{"compound": "CaNi2As2", "space_group": "I4/mmm, No. 139", "method": "DFT (LDA)", "average DOS within approximately ±0.2 eV of the Fermi level [states/eV per atom]": 0.464}
{"compound": "D022 titanium trialuminide", "system": "+1.5% biaxial strain in the (001) plane, other dimensions held", "method": "DFT-PBE", "average DOS within approximately ±0.2 eV of the Fermi level [states/eV per atom]": 0.466, "Fermi velocity averaged over the Fermi surface [10⁵ m/s]": 4.383, "E_strain [meV/atom]": 6.250, "average of the two in-plane principal stresses (tension taken as positive) [GPa]": 3.865}
{"compound": "B2 RuGa", "space_group": "Pm-3m, No. 221", "system": "on the lattice of RuAl", "method": "AM05", "average DOS within approximately ±0.2 eV of the Fermi level [states/eV per atom]": 0.865, "Fermi velocity averaged over the Fermi surface [10⁵ m/s]": 4.911}
{"compound": "A7 antimony", "system": "at 1 GPa", "method": "DFT-r2SCAN", "remark": "doubtful", "average DOS within approximately ±0.2 eV of the Fermi level [states/eV per atom]": 0.103}
{"compound": "HfTiSi", "space_group": "R3m, No. 160", "method": "DFT-PBE", "average DOS within approximately ±0.2 eV of the Fermi level [states/eV per atom]": 0.433, "Fermi velocity averaged over the Fermi surface [10⁵ m/s]": 2.485}
{"compound": "rock salt scandium mononitride", "space_group": "Fm-3m, No. 225", "system": "+0.75% biaxial strain in the (001) plane", "method": "WC", "average DOS within approximately ±0.2 eV of the Fermi level [states/eV per atom]": 0.028, "E_strain [meV/atom]": 1.851, "average of the two in-plane principal stresses (tension taken as positive) [GPa]": 3.564}
{"compound": "CoGa3", "space_group": "P4/mmm, No. 123", "system": "on the lattice of CoAl3", "method": "DFT-PBEsol", "average DOS within approximately ±0.2 eV of the Fermi level [states/eV per atom]": 0.520, "Fermi velocity averaged over the Fermi surface [10⁵ m/s]": 5.935}
{"compound": "tetragonal yttrium dicarbide", "space_group": "I4/mmm, No. 139", "system": "+2.25% shear strain between [001] and [100]", "method": "DFT (LDA)", "average DOS within approximately ±0.2 eV of the Fermi level [states/eV per atom]": 0.245, "Fermi velocity averaged over the Fermi surface [10⁵ m/s]": 9.751, "E_strain [meV/atom]": -0.022, "shear stress component [GPa]": 0.009}
{"compound": "Heusler TiRu2Al", "method": "optB88-vdW", "average DOS within approximately ±0.2 eV of the Fermi level [states/eV per atom]": 0.893, "Fermi velocity averaged over the Fermi surface [10⁵ m/s]": 3.357}
{"compound": "AlB2-type niobium diboride", "method": "DFT-PBEsol", "average DOS within approximately ±0.2 eV of the Fermi level [states/eV per atom]": 0.339, "Fermi velocity averaged over the Fermi surface [10⁵ m/s]": 8.239, "free-carrier plasma energy averaged over all directions [eV]": 8.502, "ħω_p,ab [eV]": 8.361, "free-carrier plasma energy in the c direction [eV]": 8.777, "bulk resistivity × MFP, directional mean [10⁻¹⁶ Ω m²]": 6.060}
{"compound": "NaAlSi", "space_group": "P4/nmm, No. 129", "system": "-2% biaxial strain in the (001) plane", "method": "DFT-PBE", "average DOS within approximately ±0.2 eV of the Fermi level [states/eV per atom]": 0.156}
{"compound": "MgNi2Sn", "space_group": "Fm-3m, No. 225", "method": "DFT (LDA)", "average DOS within approximately ±0.2 eV of the Fermi level [states/eV per atom]": 0.466, "Fermi velocity averaged over the Fermi surface [10⁵ m/s]": 6.837, "polycrystalline shear modulus in the Voigt-Reuss-Hill approximation [GPa]": 56.97, "Hill Young's modulus EH [GPa]": 150.9, "second-order elastic constant C11 [GPa]": 179.0, "second-order elastic constant C12 [GPa]": 125.3}
{"compound": "ZrHfN2", "space_group": "R-3m, No. 166", "method": "DFT (LDA)", "average DOS within approximately ±0.2 eV of the Fermi level [states/eV per atom]": 0.304, "Fermi velocity averaged over the Fermi surface [10⁵ m/s]": 8.916}
{"compound": "indium monotelluride (InTe)", "space_group": "Fm-3m, No. 225", "system": "-3% biaxial strain in the (111) plane", "method": "DFT-PBEsol", "average DOS within approximately ±0.2 eV of the Fermi level [states/eV per atom]": 0.436, "Fermi velocity averaged over the Fermi surface [10⁵ m/s]": 10.39, "free-carrier plasma energy averaged over all directions [eV]": 6.999, "ħω_p,ab [eV]": 6.904, "free-carrier plasma energy in the c direction [eV]": 7.186, "bulk resistivity × MFP, directional mean [10⁻¹⁶ Ω m²]": 11.36}
{"compound": "vanadium (V)", "space_group": "Im-3m, No. 229", "system": "at 12 GPa", "measured": "V (A2, Im-3m) at ambient pressure: shear modulus 46.7 GPa, Young's modulus 127.6 GPa; V (Im-3m) at ambient pressure: C12 120.17 GPa (single crystal, 300 K, adiabatic); V (bcc, Im-3m) at ambient pressure: C11 230 GPa (single crystal)", "method": "DFT (LDA)", "average DOS within approximately ±0.2 eV of the Fermi level [states/eV per atom]": 1.599, "Fermi velocity averaged over the Fermi surface [10⁵ m/s]": 4.461, "polycrystalline shear modulus in the Voigt-Reuss-Hill approximation [GPa]": 25.42, "Hill Young's modulus EH [GPa]": 73.79, "second-order elastic constant C11 [GPa]": 368.9, "second-order elastic constant C12 [GPa]": 194.3}
{"compound": "NbSiAs", "space_group": "P4/nmm", "system": "-1% biaxial strain in the (001) plane", "method": "DFT-r2SCAN", "average DOS within approximately ±0.2 eV of the Fermi level [states/eV per atom]": 0.193, "free-carrier plasma energy averaged over all directions [eV]": 2.033, "ħω_p,ab [eV]": 2.179, "free-carrier plasma energy in the c direction [eV]": 1.705, "bulk resistivity × MFP, directional mean [10⁻¹⁶ Ω m²]": 54.70, "ρ0λ within the basal plane [10⁻¹⁶ Ω m²]": 46.95}
{"compound": "NbIr", "space_group": "P4/mmm, No. 123", "measured": "Young's modulus 268 GPa (L1_0)", "method": "optB86b-vdW", "average DOS within approximately ±0.2 eV of the Fermi level [states/eV per atom]": 0.818, "Fermi velocity averaged over the Fermi surface [10⁵ m/s]": 6.144, "polycrystalline shear modulus in the Voigt-Reuss-Hill approximation [GPa]": 114.0, "Hill Young's modulus EH [GPa]": 300.1, "second-order elastic constant C11 [GPa]": 458.7, "second-order elastic constant C12 [GPa]": 145.6}
{"compound": "B2 ScRu", "space_group": "Pm-3m, No. 221", "method": "DFT-PBEsol", "average DOS within approximately ±0.2 eV of the Fermi level [states/eV per atom]": 0.896, "Fermi velocity averaged over the Fermi surface [10⁵ m/s]": 5.321, "free-carrier plasma energy averaged over all directions [eV]": 7.552, "bulk resistivity × MFP, directional mean [10⁻¹⁶ Ω m²]": 6.243}
{"compound": "NbGeSb", "space_group": "P4/nmm, No. 129", "method": "DFT (LDA)", "average DOS within approximately ±0.2 eV of the Fermi level [states/eV per atom]": 0.272}
{"compound": "NbZrN2", "space_group": "P4/nmm, No. 129", "system": "on the lattice of HfZrN2", "method": "r2SCAN+rVV10", "average DOS within approximately ±0.2 eV of the Fermi level [states/eV per atom]": 0.370}
{"compound": "TaMo2", "space_group": "P-3m1", "method": "DFT-r2SCAN", "average DOS within approximately ±0.2 eV of the Fermi level [states/eV per atom]": 0.481, "Fermi velocity averaged over the Fermi surface [10⁵ m/s]": 7.355, "polycrystalline shear modulus in the Voigt-Reuss-Hill approximation [GPa]": 100.4, "Hill Young's modulus EH [GPa]": 265.7, "second-order elastic constant C11 [GPa]": 385.6, "second-order elastic constant C12 [GPa]": 173.7}
{"compound": "Ti3AlB", "space_group": "Pm-3m, No. 221", "method": "DFT-PBEsol", "average DOS within approximately ±0.2 eV of the Fermi level [states/eV per atom]": 0.593, "free-carrier plasma energy averaged over all directions [eV]": 3.310, "bulk resistivity × MFP, directional mean [10⁻¹⁶ Ω m²]": 14.66}
{"compound": "L11 PtCu", "space_group": "R-3m, No. 166", "method": "DFT-PBEsol", "average DOS within approximately ±0.2 eV of the Fermi level [states/eV per atom]": 0.419, "Fermi velocity averaged over the Fermi surface [10⁵ m/s]": 7.490, "polycrystalline shear modulus in the Voigt-Reuss-Hill approximation [GPa]": 89.77, "Hill Young's modulus EH [GPa]": 238.3, "second-order elastic constant C11 [GPa]": 407.5, "second-order elastic constant C12 [GPa]": 163.1}
{"compound": "Zr2TaC3", "space_group": "I4/mmm, No. 139", "method": "optB88-vdW", "average DOS within approximately ±0.2 eV of the Fermi level [states/eV per atom]": 0.234}
{"compound": "WC-type tantalum mononitride", "method": "DFT (LDA)", "average DOS within approximately ±0.2 eV of the Fermi level [states/eV per atom]": 0.039}
{"compound": "molybdenum (Mo)", "space_group": "Im-3m, No. 229", "system": "at 5 GPa", "measured": "Mo (Im-3m): product of resistivity and mean free path 6.2 10⁻¹⁶ Ω m² (film, 295 K, by Fuchs' model, Fuchs-Sondheimer fit of resistivity against thickness); Mo (Im-3m) at ambient pressure: plasma energy 5.78 eV (from infrared Drude fit, optical)", "method": "DFT-PBEsol", "average DOS within approximately ±0.2 eV of the Fermi level [states/eV per atom]": 0.616, "Fermi velocity averaged over the Fermi surface [10⁵ m/s]": 8.117, "free-carrier plasma energy averaged over all directions [eV]": 9.032, "bulk resistivity × MFP, directional mean [10⁻¹⁶ Ω m²]": 5.713}
{"compound": "γ-molybdenum monocarbide", "system": "+0.75% uniaxial strain along [11-20]", "method": "DFT-PBEsol", "average DOS within approximately ±0.2 eV of the Fermi level [states/eV per atom]": 0.210, "Fermi velocity averaged over the Fermi surface [10⁵ m/s]": 5.744, "free-carrier plasma energy averaged over all directions [eV]": 4.267, "bulk resistivity × MFP, directional mean [10⁻¹⁶ Ω m²]": 16.25, "E_strain [meV/atom]": 1.020, "uniaxial normal stress (compression negative) [GPa]": 4.122}
{"compound": "rutile-type iridium dioxide", "system": "-2.4% biaxial strain in the (001) plane", "method": "DFT-PBEsol", "average DOS within approximately ±0.2 eV of the Fermi level [states/eV per atom]": 0.450, "free-carrier plasma energy averaged over all directions [eV]": 4.070, "ħω_p,ab [eV]": 4.329, "free-carrier plasma energy in the c direction [eV]": 3.494, "bulk resistivity × MFP, directional mean [10⁻¹⁶ Ω m²]": 11.57, "ρ0λ within the basal plane [10⁻¹⁶ Ω m²]": 10.62}
{"compound": "YPb3", "space_group": "Pm-3m, No. 221", "method": "DFT-r2SCAN", "remark": "doubtful", "average DOS within approximately ±0.2 eV of the Fermi level [states/eV per atom]": 0.496, "Fermi velocity averaged over the Fermi surface [10⁵ m/s]": 6.599}
{"compound": "Zr2AlN MAX phase", "method": "PW91", "average DOS within approximately ±0.2 eV of the Fermi level [states/eV per atom]": 0.378}
{"compound": "TiCuIrAl", "space_group": "F-43m, No. 216", "method": "WC", "average DOS within approximately ±0.2 eV of the Fermi level [states/eV per atom]": 0.828, "Fermi velocity averaged over the Fermi surface [10⁵ m/s]": 2.760}
{"compound": "VNbCN", "space_group": "R3m, No. 160", "method": "DFT-r2SCAN", "average DOS within approximately ±0.2 eV of the Fermi level [states/eV per atom]": 0.415, "Fermi velocity averaged over the Fermi surface [10⁵ m/s]": 4.659, "free-carrier plasma energy averaged over all directions [eV]": 5.109, "ħω_p,ab [eV]": 5.668, "free-carrier plasma energy in the c direction [eV]": 3.748, "bulk resistivity × MFP, directional mean [10⁻¹⁶ Ω m²]": 9.562}